Simulation summary

[DFT (LDA)] ZnCd2S2Se (space group No. 119), biaxially strained by -1% in the (001) plane: volume per atom = 23.2 Å³ per atom
[DFT-PBEsol] Mg2Ag2CO (space group No. 160), biaxially strained by +0.8% in the (0001) plane: volume per atom = 15.0 Å³ per atom
[DFT-r2SCAN] ZrLi2TeO6 (space group No. 146): volume per atom = 10.7 Å³ per atom [observed: volume = 10.69 Å³/atom (diffraction)]
[DFT-PBEsol] perovskite NiKF3 (space group No. 221), biaxially strained by +1.6% in the (001) plane (remark: doubtful): volume per atom = 12.6 Å³ per atom
[MACE-MPA-0 (machine-learned potential)] SiC (space group No. 156) (remark: doubtful: it relaxed to a cell whose proportions differ from the given one's by over 8%): volume per atom = 10.3 Å³ per atom [observed: SiC (R3m): volume = 10.35 Å³/atom (diffraction)]
[DFT-r2SCAN] Ga2AuCuSe4 (space group No. 82): volume per atom = 23.2 Å³ per atom
[PET-OMat-S+D3(BJ) (machine-learned potential)] Ga3PAsSb (space group No. 44): volume per atom = 23.8 Å³ per atom
[DFT-PBEsol] NaCl-type SrTe: volume per atom = 36.0 Å³ per atom
[rev-vdW-DF2] AlInPSb (space group No. 156), biaxially strained by -3% in the (11-20) plane: volume per atom = 27.0 Å³ per atom
[DFT-PBE] Hg2SSe (space group No. 115): volume per atom = 28.9 Å³ per atom
[MACE-MPA-0 (machine-learned potential)] Al3InO6 (space group No. 146), biaxially strained by -1% in the (0001) plane: volume per atom = 9.6 Å³ per atom
[PET-OMAD-S (machine-learned potential)] BiVLi2O6 (space group No. 146), biaxially strained by -1% in the (0001) plane: volume per atom = 10.8 Å³ per atom
[DFT-r2SCAN] WSe3 (space group No. 191): volume per atom = 32.2 Å³ per atom
[DFT-PBE] Mg3PbS4 (space group No. 160): volume per atom = 25.8 Å³ per atom
[DFT-PBE] cubic TiPbO3 (space group No. 221), starting from the Pm-3m structure: volume per atom = 12.5 Å³ per atom [observed: TiPbO3 (P4mm): volume = 12.68 Å³/atom (298 K, diffraction)]
[DFT-PBEsol] V2N (space group No. 141): volume per atom = 10.4 Å³ per atom
[DFT-PBE] SiIn (space group No. 186): volume per atom = 27.5 Å³ per atom
[DFT (LDA)] GaInPtLi (space group No. 216): volume per atom = 15.4 Å³ per atom
[rev-vdW-DF2] SnMoS2Se2 (space group No. 156): volume per atom = 21.7 Å³ per atom
[DFT-r2SCAN] HfPbO3 (space group No. 87): volume per atom = 16.8 Å³ per atom [observed: HfPbO3 (Pbam): volume = 14.10 Å³/atom (100 K, diffraction)]
[GFN1-xTB (tight binding)] WSSe (space group No. 164): volume per atom = 17.9 Å³ per atom
[PET-MAD-S 1.6 (machine-learned potential)] Pb2SSe (space group P4/mmm): volume per atom = 28.2 Å³ per atom
[SevenNet-l3i5 (machine-learned potential)] V2O5 (space group No. 139), at p = 5 GPa: volume per atom = 15.5 Å³ per atom [observed: V2O5 (Pmmn) at ambient pressure: volume = 12.65 Å³/atom (diffraction)]
[DFT-r2SCAN] cubic ReO3 (space group No. 221): volume per atom = 13.3 Å³ per atom [observed: volume = 13.02 Å³/atom (diffraction)]
[PET-MAD-S 1.6 (machine-learned potential)] W2Nb5TiC4 (space group No. 6), -0.8% [001] uniaxial strain: volume per atom = 13.4 Å³ per atom
[DFT-PBE] Zr2LaNaO6 (space group No. 121), biaxially strained by +3% in the (001) plane: volume per atom = 14.4 Å³ per atom
[DFT (LDA)] CsCl-type AlIr, at p = 8 GPa: volume per atom = 12.7 Å³ per atom
[DFT-PBEsol] NiHfGe (space group No. 216): volume per atom = 16.2 Å³ per atom
[DFT-PBE] W3GeSn5 (space group No. 42): volume per atom = 19.3 Å³ per atom
[rev-vdW-DF2] Mo3WO8 (space group No. 187), -2% [1-100] uniaxial strain: volume per atom = 11.4 Å³ per atom
[PBE+D3(BJ)] Pt2SSe3 (space group No. 6): volume per atom = 19.2 Å³ per atom
[CHGNet 0.3.0 (machine-learned potential)] NiFeMn2 (space group No. 10): volume per atom = 10.7 Å³ per atom